Calculated properties

Within PET-MAD-S 1.6 (machine-learned potential), C14H18Br2I2N2 in P-1 is found to have a volume per atom of 13.4 A^3/atom. In the lab, C14H18Br2I2N2 (P-1) shows a volume of 12.17 Å³/atom (120 K, diffraction). rhombohedral MgPb₃Se₂Te₂ in R3m, No. 160 (under biaxial strain of -2% in the (101̄0) plane) was studied in HSE06 hybrid DFT, where its lattice parameter c equals 42.39 Å, its calculated density equals 7.571 g/cm3, its average nearest-neighbor distance equals 2.990 Å, its distance from lead to the closest atom in its first coordination shell equals 3.019 Å, its d_max from Pb to its first coordination shell equals 3.219 Å and its strain along the (101̄0) plane normal equals 1.944 %. Within r2SCAN+D3(BJ), triclinic C₄H₅BrClN₃ in P1̄, No. 2 (external pressure of 1 GPa) is found to have a cell parameter a of 5.776 Å, a lattice parameter b of 6.986 Å, a lattice parameter c of 8.143 Å, a calculated density of 2.250 g/cm3, an average nearest-neighbor distance of 1.238 Å and a distance from bromine to the closest atom in its first coordination shell of 1.879 Å. trigonal MgCdZn₄O₆ in P3, No. 143 was studied in MACE-MPA-0 (machine-learned potential), where its elastic stiffness constant C44 equals 30.37 GPa, its Poisson's ratio (Voigt–Reuss–Hill average) equals 0.366, its vL (polycrystal) equals 5.524 km/s, its transverse acoustic velocity vT in polycrystalline form equals 2.540 km/s and its Debye characteristic temperature from elastic data equals 362.2 K. Within PET-OMAD-S (machine-learned potential), rhombohedral InGa₃Al₃As₇ in R3m, No. 160 is found to have an E_f of -0.33 eV atom⁻¹. Within DFT (PBEsol), Mg2YAsO6 in R3 (R3 order with 46% unlike pairs) is found to have an energy difference ΔE with respect to the R3 arrangement having 100% dissimilar-atom pairs of -19.35 meV per atom. rhombohedral SrLa₂SnO₆ in R3, No. 146 (under biaxial strain of -1% in the (0001) plane) was studied in DFT (PBEsol), where its E(ε) − E(0) equals 2.329 meV per atom and its mean in-plane stress (negative in compression) equals -2.282 GPa. Within SevenNet-0 (machine-learned potential), tetragonal Sn₃SeTe₂ in I4/mmm, No. 139 is found to have an E_f of -0.35 eV atom⁻¹. Within DFT (PBEsol), tetragonal Fe₅Si₇ in I4mm, No. 107 (under biaxial strain of -3% in the (001) plane) is found to have a D(E) averaged from about 0.4 eV below to about 0.4 eV above EF of 0.788 states/eV per atom, a spin polarization near EF of -22.30 %, a maximum spin magnetic moment on a single atom of 0.522 μB and a mean in-plane stress (negative in compression) of -9.896 GPa. Within M05-2X, tetragonal ordered Si₀.₅Sn₀.₅ in I4̄, No. 82 (under biaxial strain of +1.6% in the (001) plane) is found to have a calculated VBM–CBM gap of 2.45 eV. tetragonal SrAgTeI in P4/nmm, No. 129 was studied in PET-OMat-S (machine-learned potential), where its E_f equals -1.02 eV atom⁻¹. CsLuCdSe3 in Cmcm was studied in MACE-MPA-0 (machine-learned potential), where its volume per atom equals 32.0 A^3/atom. Within GLLB-SC, monoclinic CdHgZn₂Te₄ in Pm, No. 6 (under biaxial strain of -1.2% in the (001) plane) is found to have an average electron effective mass of 0.07 m_0. Within DFT (PBEsol), tetragonal Ba₆Bi₃N₂ in I4/mmm, No. 139 (+1% strain applied along the [110] axis) is found to have a calculated VBM–CBM gap of 0.00 eV. tetragonal Mg₇MnO₈ in P4/mmm, No. 123 was studied in r2SCAN meta-GGA, where its strong-absorption edge at α = 10 × 10⁴ cm⁻¹ equals 5.707 eV, its reflectance (589 nm) equals 7.871 %, its real part of the complex refractive index at 589 nm equals 1.780, its k at 589 nm equals 0.000, its real part of the complex refractive index at 193 nm equals 2.068 and its k at 193 nm equals 0.294. Within PET-OMat-S (machine-learned potential), trigonal Al₃B₃N₄Sb₂ in P3m1, No. 156 (remark: doubtful: it includes the strain energy of another functional's geometry) is found to have an E_f of -0.23 eV atom⁻¹.